Computed values

Compound & Space group & Case & Functional & Remark & Result & measured \\
\hline
CsCl-type GdRh & - & - & DFT (r2SCAN) & - & average volume per atom 20.5 Å³ per atom & volume = 20.27 Å³/atom (diffraction) \\
tetragonal UTi$_4$N$_4$ & I4/m & - & DFT (r2SCAN) & - & theoretical density 7.68 g/cm³; formation energy ΔE$_{cp}$ relative to the most competing phases 49 meV atom⁻¹; cohesive energy of the solid 6.50 eV atom⁻¹; N(E$_F$) 0.39 per eV per atom & - \\
tetragonal Tl$_2$ZnSiTe$_4$ & I$\bar{4}$2m & - & r2SCAN+rVV10 & - & theoretical density 6.95 g/cm³; formation energy ΔE$_{cp}$ relative to the most competing phases -12 meV atom⁻¹; cohesive energy of the solid 3.00 eV atom⁻¹ & - \\
zircon-type LuCrO$_4$ & - & - & hybrid DFT (HSE06) & - & heat of formation -2.53 eV atom⁻¹ & - \\
orthorhombic magnesium tin nitride (MgSnN$_2$) & Pna2$_1$ & - & r2SCANh & - & theoretical E$_g$ (direct) 2.26 eV; theoretical density 5.14 g/cm³; formation energy ΔE$_{cp}$ relative to the most competing phases -103 meV atom⁻¹ & MgSnN2 (alloy, Fm-3m): band gap = 2.3 eV \\
tetragonal Ga(NO$_2$)(NO$_3$)$_4$ & I$\bar{4}$ & - & HSE06+D3 & relaxed again to a volume 9% larger than its try's & ν of the strongest IR band at the HSE06 level 1664 cm-1; maximum IR mode intensity calculated with HSE06 2847 km/mol per formula unit; total IR intensity per unit volume (HSE06) 31.74 km/mol per Å³; fraction of the total IR intensity in the strongest line (HSE06) 34 %; highest Γ-point phonon frequency without LO–TO splitting (HSE06) 2520 cm-1 & - \\
Y7MoNi8Bi8 & F-43m & - & HSEsol & - & maximum atomic magnetic moment μ$_{max}$ 1.52 Bohr magnetons; saturation magnetisation μ_0M_s 0.07 T & - \\
monoclinic Mg$_{12}$Pt$_{60}$O & C2 & without spin polarization & DFT (r2SCAN) & - & average volume per atom 15.2 Å³ per atom & - \\
orthorhombic TaV$_2$C(021) & Cmcm & - & r2SCAN+rVV10 & - & E$_{surf}$ 3.25 J/m2 & - \\
tetragonal InAlBi$_2$(210) & P$\bar{4}$m2 & - & r2SCAN+rVV10 & - & E$_{surf}$ 0.54 J/m2 & - \\
hexagonal K$_2$HfO$_3$(11$\bar{2}$0) & P6$_3$/mcm & - & DFT (r2SCAN) & - & E$_{surf}$ 0.55 J/m2 & - \\
triclinic SiAsS & P$\bar{1}$ & - & r2SCAN+rVV10 & - & average volume per atom 23.2 Å³ per atom & - \\